Computed values

Task: estimate the GGA-PBEsol result for PbSr2 (Pnma, orthorhombic).
Answer: volumetric mass density 5.628 g/cm^3, mean nearest-neighbor separation 3.376 Å, a-axis lattice constant 8.231 Å, cell parameter along the b axis 5.434 Å, lattice parameter c 10.09 Å and mean bond length between the Pb site and its 9 nearest neighbours 3.553 Å
In the lab, it shows a = 8.445, b = 5.391, c = 10.139 Å (diffraction, on the paper's own axes).

Task: estimate the GGA-PBEsol result for zinc-blende ZnSe (-1% isotropic strain within the (111) plane) (remark: without LO-TO splitting).
Answer: top zone-centre optical mode 217 1/cm
When unstrained ZnSe (zincblende, F-43m) is measured, the highest zone-centre phonon is 207 cm⁻¹ (Raman scattering).